DFT results

As measured, undoped YVO4 (I41/amd) has a band gap of 3.8 eV. At the DFT-HSE06 level, a scandium substitutional on yttrium in wakefieldite (YVO₄) (1 in 6) shows a computed widest gap near the Fermi level of 4.513 eV and a computed gap between filled and empty levels of 4.513 eV. At the r2SCAN0 level, a gallium substitutional on aluminum in Ca₃Al₂As₄ (space group C2/c) (1 in 8) shows a computed widest gap near the Fermi level of 2.561 eV and a computed gap between filled and empty levels of 2.561 eV. At the DFT-r2SCAN level, a phosphorus substitutional on selenium (next to 3 Mg and 3 Pb) in MgPb₃Se₂Te₂ (space group R3m) (1 in 8) shows a computed widest gap near the Fermi level of 0.672 eV and a computed gap between filled and empty levels of 0.000 eV. At the DD-RSH-CAM level, neutral antisite gallium on the indium sublattice (site 2 of 2) in In₃Ga₃Al₂P₈ (space group P-4) (32-atom cell) shows a computed widest gap near the Fermi level of 2.378 eV and a computed gap between filled and empty levels of 2.378 eV. As measured, ZnO2 (Pa-3) has a band gap of 4.5 eV (nanostructure, optical measurement). At the DFT-HSE06 level, cubic ZnO₂ shows a computed widest gap near the Fermi level of 4.512 eV and a computed gap between filled and empty levels of 4.512 eV. According to DFT-HSE06, a neutral silver-site vacancy in AgGeTaO₅ (space group C2/c) (32-atom cell) has a computed widest gap near the Fermi level of 3.490 eV, a computed gap between filled and empty levels of 0.000 eV, a net spin moment of the cell of 1 μB and a largest spin moment on one atom of 0.240 μB. According to DD-RSH-CAM, a neutral arsenic-site vacancy in CsRb₂Au₃As₂ (space group R-3m) (32-atom cell) (remark: doubtful) has a computed widest gap near the Fermi level of 1.318 eV and a net spin moment of the cell of 1 μB. Measurements on undoped MgF2 (P42/mnm) find a band gap of 12.4 eV (reflectance). According to DFT-HSE06, a bismuth substitutional on magnesium in rutile MgF₂ (space group P4₂/mnm) (1 in 8) has a computed widest gap near the Fermi level of 4.580 eV, a computed gap between filled and empty levels of 1.835 eV and a net spin moment of the cell of 1 μB. At the DD-PBE0 level, Ca₂YAgSe₄ (space group P2/m) shows a computed widest gap near the Fermi level of 1.750 eV and a computed gap between filled and empty levels of 1.750 eV. According to DFT-HSE06, a silver substitutional on calcium in Sr₃CaF₈ (space group I4/mmm) (1 in 4) has a computed widest gap near the Fermi level of 5.748 eV, a computed gap between filled and empty levels of 1.933 eV, a net spin moment of the cell of 1 μB and a largest spin moment on one atom of 0.713 μB. At the DFT-HSE06 level, a neutral phosphorus-site vacancy (site 5 of 7) in In₂Ga₄BP₇ (space group Cm) (28-atom cell) shows a computed widest gap near the Fermi level of 0.616 eV and a computed gap between filled and empty levels of 0.000 eV. Measurements on undoped MgSiO3 (enstatite, Pbca) find a band gap of 8.8 eV (300 K, normal-incidence specular reflectance). At the DFT-HSE06 level, Ge substituting for Si in high-pressure clinoenstatite (MgSiO3) (space group C2/c) (1 in 12) shows a computed widest gap near the Fermi level of 6.330 eV and a computed gap between filled and empty levels of 6.330 eV. According to DFT-HSE06, a neutral O vacancy (site 1 of 5) in ErAgW2O8 (space group C2/m) (24-atom cell) (remark: doubtful) has a computed widest gap near the Fermi level of 2.132 eV. According to B3LYP, neutral antisite tin on the platinum sublattice in Sn₂Pt₂S₇Te (space group Cm) (24-atom cell) has a computed widest gap near the Fermi level of 1.623 eV and a computed gap between filled and empty levels of 1.623 eV. According to AM05, Cs₅CuO₂Te (space group P4/mmm) has a computed widest gap near the Fermi level of 0.754 eV and a computed gap between filled and empty levels of 0.754 eV. Measurements on undoped PtS (P42/mmc) find an optical gap of 0.8 eV (298 K). According to optB88-vdW, a beryllium substitutional on platinum in tetragonal PtS (1 in 16) has a computed widest gap near the Fermi level of 0.452 eV and a computed gap between filled and empty levels of 0.452 eV.